Li₄Ca₃Si₂N₆ in P1̄; r2SCAN+U ΔSCF, scaled to measurement; lowest Eu²⁺ 4f–5d absorption energy 1.38 eV; 5d → 4f emission energy E_em of Eu²⁺ 1.10 eV
NaMnP in P4/nmm; r2SCAN; maximum atomic magnetic moment μ_max 3.76 μB; μ_0M 0.00 T; energy gain of the FM state over the most stable alternative spin configuration -717 meV per magnetic atom [expt.: ordered moment 3.63 μB (for Mn, at 15 K, by neutron diffraction)]
Th₃Mn₂Co₃Al in Amm2; r2SCAN; computed energy band gap 0.00 eV
Zn₂P₂Se₆ in R3̄; r2SCANh; average volume per atom 24.0 Å³ per atom
Cs2Cd6O7 in P42/mnm; r2SCAN; computed direct gap E_g^dir 0.96 eV
RaZrS₃ in Cmc2₁; r2SCAN+rVV10; formation energy per atom -2.08 eV atom⁻¹
SrOsO2N in Ima2; r2SCAN; formation energy per atom -1.51 eV atom⁻¹
ZrBe₂ in Fd3̄m; r2SCAN; maximum atomic magnetic moment μ_max 0.57 μB; μ_0M 0.31 T; magnitude of the spin polarisation of the Fermi-level density of states 7 %; energy gain of the FM state over the most stable alternative spin configuration 15.3 meV per magnetic atom
K₄V₂O₇ in C2/m; r2SCAN; formation energy per atom -2.38 eV atom⁻¹
EuMgF₄ in Cmc2₁; r2SCAN+rVV10; formation energy per atom -3.98 eV atom⁻¹
spinel MnSc₂S₄; r2SCAN; maximum atomic magnetic moment μ_max 4.22 μB; μ_0M 0.00 T; energy gain of the FM state over the most stable alternative spin configuration -7 meV per magnetic atom [expt.: ordered moment 5.27 μB (cubic spinel, single crystal, for Mn, 1.38 K, single-crystal neutron diffraction refinement)]
NiMn2WO6 in R3; PBE; average volume per atom 11.1 Å³ per atom